Calculated properties

[PBE] BaCu3Ga4 in P4/mmm, no. 123, (001) in-plane biaxial strain of +1%: average volume per atom = 19.6 Å³/atom
[PET-OMat-S+D3(BJ) (machine-learned potential)] Al2GaN4Y in P3m1, no. 156, uniaxial strain ε = -3% along [0001]: E(ε) − E(0) = 8.203 meV atom⁻¹, σ_uniaxial (tensile > 0) = -6.689 GPa
[WC] CuNi in P-6m2, no. 187: mean carrier speed at the Fermi energy = 3.442 10⁵ m/s
[Stillinger-Weber (force field)] hexagonal SZn, uniaxial strain ε = +2.4% along [11-20] (remark: without LO-TO splitting): maximum zone-center phonon frequency (no LO-TO splitting) = 470 cm-1 [measured: unstrained SZn (F-43m): highest zone-centre phonon = 277 cm⁻¹ (Raman scattering at room temperature)]
[LDA] MgLa2O4 in I4/mmm, +0.8% uniaxial strain along [110] (remark: doubtful): hole effective mass m_h* harmonically averaged over directions = 1.840 mₑ
[r²SCAN] MoN2Ti in P-6m2, no. 187: average volume per atom = 9.9 Å³/atom
[MACE-MPA-0 (machine-learned potential)] Co7Ge6Ti4 in Im-3m, no. 229, under 8 GPa: average volume per atom = 12.7 Å³/atom
[PBEsol] O2Rh in P42/mnm, no. 136, uniaxial strain ε = +2.25% along [110]: ⟨ε_⊥⟩ = -0.376 %